Computed values

DFT (PBE) predicts that CdCrO4 (I41/amd) has a density ρ of 4.69 g/cm³, a formation energy ΔE<sub>cp</sub> relative to the most competing phases of 63 meV/atom and a cohesive energy E<sub>c</sub> of 4.44 eV atom⁻¹. When CdCrO4 (orthorhombic, Cmcm) is measured, the density is 4.5 g/cm³ (298 K).
r2SCAN meta-GGA gives rhombohedral Ca<sub>3</sub>PbHfO<sub>6</sub> (R-3c, No. 167) a density ρ of 6.36 g/cm³, a formation energy ΔE<sub>cp</sub> relative to the most competing phases of 219 meV/atom and a cohesive energy E<sub>c</sub> of 5.79 eV atom⁻¹.
r2SCAN meta-GGA predicts that YRuGe (Pnma) has an average volume per atom of 18.6 A^3/atom.
r2SCAN+U predicts that tetragonal FeSbO<sub>4</sub> (I4<sub>1</sub>/a, No. 88) has a max. AM spin splitting of 0.30 eV, an average altermagnetic (AM) splitting of opposite-spin bands of 0.043 eV and an E(lowest non-altermagnetic order) − E(lowest altermagnetic order) of 31.3 meV per magnetic atom.
r2SCAN+U gives tetragonal VMoO<sub>5</sub> (P4/n, No. 85) an average volume per atom of 13.4 A^3/atom. Measurements on it find a volume of 13.30 Å³/atom (diffraction).
r2SCAN meta-GGA gives orthorhombic La<sub>2</sub>Ag<sub>2</sub>O<sub>5</sub> (Pbam, No. 55) a computed energy band gap of 0.00 eV.
r2SCAN meta-GGA predicts that orthorhombic Sc<sub>3</sub>PtAu<sub>3</sub>Al<sub>2</sub> (Amm2, No. 38) (without spin polarization) has an average volume per atom of 18.3 A^3/atom.
r2SCAN+rVV10 gives Ruddlesden-Popper Ba<sub>4</sub>Zr<sub>3</sub>S<sub>10</sub> (I4/mmm, No. 139) a density ρ of 4.27 g/cm³, a formation energy ΔE<sub>cp</sub> relative to the most competing phases of 13 meV/atom and a cohesive energy E<sub>c</sub> of 5.57 eV atom⁻¹.